| compound | symmetry | case | functional | result | expt. |
|---|---|---|---|---|---|
| tetragonal NaMnSb | P4/nmm | [100] axis strained uniaxially by -1.5% | PBEsol | net magnetic moment μ 0.00 μB/atom | - |
| Ga2Te3 | Cc | - | PET-OMAD-S (machine-learned potential) | arithmetic mean of the Voigt and Reuss shear moduli 19.46 GPa; Hill-averaged Young's modulus 47.02 GPa; Poisson's ratio from the Hill-averaged bulk and shear moduli 0.208; polycrystalline longitudinal sound velocity 3.047 km s⁻¹; isotropic aggregate VS 1.850 km s⁻¹; elastic Debye temperature θD 194.8 K | Ga2Te3 (zinc-blende, F-43m): Debye temperature = 245 K (polycrystal, from elastic constants, sound velocities) |
| barium metal-I | - | under biaxial strain of +3% in the (001) plane | r2SCAN+D3(BJ)-ATM | mean atomic volume 65.6 Å³ per atom | unstrained Ba (Im-3m): volume = 62.50 Å³/atom (5 K, diffraction) |
| AlGa2P2Sb | Cm | -2% biaxial strain in the (100) plane | PET-OMAD-S (machine-learned potential) | mean atomic volume 22.0 Å³ per atom | - |
| In2GaAs3 | P3m1 | - | PBEsol | lowest optical-branch frequency at the BZ center (negative for an imaginary mode) 38.58 cm-1; average κL at room temperature 15.29 W/(m K); κL (⊥ c, 300 K) 15.53 W/(m K); c-axis component of the lattice thermal conductivity tensor at room temperature 14.81 W/(m K); orientation-averaged phonon thermal conductivity at room temperature for isotopically pure material 15.36 W/(m K) | - |
| cubic CaMgGe | F-43m | - | r²SCAN | conduction-band effective mass 0.36 m0 | - |
| tetragonal TiPt5P | P4/mmm | strained +0.75% in shear between [110] and [001] | MACE-MPA-0 (machine-learned potential) | lowest optical-branch frequency at the BZ center (negative for an imaginary mode) 71.17 cm-1 | - |
| cubic perovskite rubidium magnesium chloride | - | (110) plane strained biaxially by +1%, remaining dimensions unchanged | r2SCAN+D4 | strain-induced change in total energy 1.342 meV per atom; direction-averaged in-plane stress σip (positive for tension) 0.844 GPa | - |